1. monoclinic In2CaF6 (space group C2/c, no. 15): HSE computed bandgap energy 4.02 eV
2. monoclinic C8H8K2O8Zn (space group C2/c, no. 15): r2SCAN+rVV10 computed bandgap energy 5.22 eV
3. C14H10Cl2N4 (space group C2/c): r2SCAN+rVV10 computed bandgap energy 2.55 eV
4. tetragonal W3CuY4Ba8O24 (space group I4/mmm, no. 139): r²SCAN computed bandgap energy 0.66 eV
5. orthorhombic Ni5Ti3 (space group Ibam, no. 72): r²SCAN computed bandgap energy 0.00 eV
6. C4H4FN3O (space group P21/c): HSE computed bandgap energy 4.01 eV
7. monoclinic VPO4Cl (space group C2/c, no. 15): HSE computed bandgap energy 2.66 eV
8. trigonal CdTlAsBr6 (space group P312, no. 149): HSE computed bandgap energy 3.04 eV
9. tetragonal Ni2KS2 (space group I4/mmm, no. 139): r²SCAN computed bandgap energy 0.00 eV; vs expt.: band gap 0 eV (a metal, no gap)
10. triclinic YbCaC2Br (space group P-1, no. 2): HSE computed bandgap energy 0.00 eV
11. C6H3Ag2ClO4S (space group P21/c): HSE computed bandgap energy 3.11 eV
12. C10H6Cl6HgN2 (space group P-4b2): r2SCAN+rVV10 computed bandgap energy 3.19 eV